DFT results

According to WC, ZrTa3Ge2 (zirconium tantalum germanide) (No. 42) has a calculated band gap of 0.00 eV. According to DFT-r2SCAN, TlGaCl5F (P1) has an electron effective mass of 0.51 m_e. According to PET-OMAD-S (machine-learned potential), LaHfN2 (R-3m) has a shear modulus (Hill average) of 93.89 GPa, a Young's modulus (Hill average) of 239.2 GPa, an elastic constant C11 of 282.7 GPa, an elastic constant C12 of 100.7 GPa, an elastic constant C13 of 128.1 GPa and an elastic constant C33 of 315.9 GPa. At the DFT-r2SCAN level, MgZn4S5 (magnesium zinc sulfide) (No. 166) shows a density of 4.491 g/cm³, a mean distance to the nearest neighbour of 2.539 Å, a lattice constant a of 3.601 Å, a lattice constant c of 44.06 Å and a mean distance from the S site to its 6 nearest neighbours of 2.546 Å. At the DFT-r2SCAN level, Ca2HgO3 (calcium mercury oxide) (No. 166) (remark: doubtful: two programs disagree under PBEsol) shows an electron effective mass of 0.89 m_e. At the PET-OMat-S+D3(BJ) (machine-learned potential) level, CdLi2GeSe2Te2 (No. 42) (biaxial ε_∥ = +1%, (010) plane) shows a volume of 27.1 Å³/atom. At the DFT-r2SCAN level, CdEu4STe4 (No. 160) shows a volume of 31.8 Å³/atom. At the DFT-PBEsol level, intermetallic HfPt3 (No. 221) (at the lattice parameters of TiPt3) shows a calculated band gap of 0.00 eV. According to PET-OMAD-S (machine-learned potential), TlAsTe2 (No. 160) has an elastic constant C44 of 24.17 GPa, a Poisson's ratio (Hill average) of 0.317, a longitudinal speed of sound in a polycrystal of 2.749 km/s, a transverse speed of sound in a polycrystal of 1.424 km/s and an elastic Debye temperature of 153.6 K. Experimentally, AuIn2 (Fm-3m) has a volume of 22.91 Å³/atom (diffraction). At the DFT-PBEsol level, AuIn2 (Fm-3m) shows a volume of 23.2 Å³/atom. According to optB88-vdW+U, ZnCd3S2Te2 (No. 156) (under an applied pressure of 6 GPa) has a volume of 26.1 Å³/atom. At the DFT-PBEsol level, ZnMgCdSSe2 (No. 9) shows a longitudinal speed of sound in a polycrystal of 4.324 km/s, a transverse speed of sound in a polycrystal of 2.092 km/s and an elastic Debye temperature of 241.8 K. At the DFT-HSE06 level, BaSrS2O6 (R-3) shows an elastic constant C13 of 41.13 GPa, an elastic constant C33 of 47.33 GPa, an elastic constant C44 of 17.64 GPa, a Poisson's ratio (Hill average) of 0.355, a longitudinal speed of sound in a polycrystal of 4.268 km/s and a transverse speed of sound in a polycrystal of 2.022 km/s. At the DFT-HSE06 level, Cd3Mg2SeTe4 (No. 160) (ε_biax = +2.4% in the (10-10) plane, all other strains zero) (remark: without LO-TO splitting) shows a highest zone-center phonon of 283 cm-1. Experimentally, ZnWO4 (P2/c) has a highest zone-centre phonon of 906.9 cm⁻¹ (wolframite, 298 K, highest Raman-active mode, Ag; infrared modes not listed, Raman spectroscopy). At the MACE-MPA-0+D3(BJ) (machine-learned potential) level, ZnWO4 (P2/c) (remark: without LO-TO splitting) shows a highest zone-center phonon of 855 cm-1. At the DFT-PBEsol level, Ti2W2C3 (titanium tungsten carbide) (No. 139) (remark: without LO-TO splitting) shows a highest zone-center phonon of 808 cm-1. According to MS0, intermetallic Ta4Pd5Au (No. 65) has a density of states within about 0.2 eV of the Fermi level of 0.575 states/eV per atom. At the PET-OMAD-S (machine-learned potential) level, LaZnSi (lanthanum zinc silicide) (No. 187) shows a lowest optical phonon at the zone centre (negative if imaginary) of 78.11 cm⁻¹. According to PET-MAD-S 1.6 (machine-learned potential), Pd7In (I4/mmm) (+2% uniaxial strain along [100]) has a lowest optical phonon at the zone centre (negative if imaginary) of 90.93 cm⁻¹. According to r2SCANh, Ba4CaTe5 (R-3m) has a calculated smallest direct gap of 2.904 eV. At the vdW-DF2 level, Si3C (No. 160) (under an applied pressure of 5 GPa) shows a density of states within about 0.2 eV of the Fermi level of 0.098 states/eV per atom. At the DFT-r2SCAN level, B2 IrAl (Pm-3m) (-0.75% uniaxial strain along [001]) shows a volume of 13.4 Å³/atom. Measurements on AgGaSe2 (I-42d) find a bulk modulus of 65 GPa (chalcopyrite). According to PET-OMAD-S (machine-learned potential), chalcopyrite silver gallium selenide has a bulk modulus of 57 GPa. At the DFT-HSE06 level, MgB2C2 (No. 58) shows a calculated band gap of 2.27 eV. At the PET-OMat-S+D3(BJ) (machine-learned potential) level, P2S (No. 11) shows a shear modulus (Hill average) of 25.11 GPa, a Young's modulus (Hill average) of 60.29 GPa and a Poisson's ratio (Hill average) of 0.200. At the DFT-PBEsol level, intermetallic Cd2AgSn (No. 216) (remark: without LO-TO splitting) shows a highest zone-center phonon of 97 cm-1. According to HISS, W2Cu3Zn (P4/mmm) has a calculated band gap of 0.00 eV. In experiments on CoPt (P4/mmm), the formation enthalpy is -25 kJ/mol (thermochemical compilation). According to TM, intermetallic CoPt (No. 51) (remark: not the ground state; doubtful: it includes the strain energy of another functional's geometry) has a formation energy of -0.05 eV/atom. According to DFT-r2SCAN, ZnMgLi2Cs2S4 (No. 21) has a formation energy of -1.48 eV/atom. At the DFT-HSE06 level, BaO3 (barium oxide) (No. 41) (under an applied pressure of 2.5 GPa) (remark: without LO-TO splitting) shows a highest zone-center phonon of 977 cm-1. According to TM, Mg3MoP4 (magnesium molybdenum phosphide) (No. 31) (+1% uniaxial deformation along [100]) has a volume of 23.3 Å³/atom. At the DFT-HSE06 level, Sr2OS (No. 166) (at the lattice parameters of Ba2OS) shows a mean distance to the nearest neighbour of 2.927 Å and a mean distance from the Sr site to its 6 nearest neighbours of 2.982 Å.